Simulation summary

Task: estimate the SevenNet-l3i5 (machine-learned potential) result for Fe7Ni3 (No. 12).
Answer: cell volume per atom 12 A^3/atom

Task: estimate the HSE06 result for Pt3Se (No. 63).
Answer: cell volume per atom 17 A^3/atom

Task: estimate the LDA result for CsRhSe2 (R-3m).
Answer: cell volume per atom 24 A^3/atom

Task: estimate the SevenNet-0 (machine-learned potential) result for Li2YbLuF8 (No. 82).
Answer: cell volume per atom 12 A^3/atom

Q: What does SCAN give for ScPd (Cmmm)?
A: The cell volume per atom is 18 A^3/atom.
In experiments on ScPd (Pm-3m), the volume is 17.69 Å³/atom (diffraction).

Q: What does r2SCAN+rVV10 give for PoSe2 (No. 12)?
A: The cell volume per atom is 29 A^3/atom.

Task: estimate the PBEsol result for ZrSi6C3Ge4 (No. 44).
Answer: cell volume per atom 16 A^3/atom

Q: What does r²SCAN give for GaAlSb2 (No. 25)?
A: The cell volume per atom is 29 A^3/atom.

Task: estimate the r²SCAN result for PbHg2SSe2 (No. 36).
Answer: cell volume per atom 31 A^3/atom

Q: What does PBEsol give for In4AlPSb4 (No. 160)?
A: The cell volume per atom is 32 A^3/atom.

Q: What does HSE06 give for Ni2VTaO6 (R3)?
A: The cell volume per atom is 10 A^3/atom.

Q: What does HSE06 give for RuBi2 (No. 12)?
A: The cell volume per atom is 25 A^3/atom.

Task: estimate the rev-vdW-DF2 result for AlIn3Br12 (C2) (+2.4% biaxial strain in the (100) plane).
Answer: cell volume per atom 32 A^3/atom

Task: estimate the MACE-MPA-0 (machine-learned potential) result for Mo4CuGeC2 (No. 187).
Answer: cell volume per atom 13 A^3/atom

Task: estimate the HSE06 result for Ag2CoSnS4 (No. 82) (+0.5% biaxial strain in the (001) plane).
Answer: cell volume per atom 23 A^3/atom

Q: What does r2SCAN+D3(BJ) give for PdO2F5 (No. 1) (at 1.5 GPa)?
A: The cell volume per atom is 12 A^3/atom.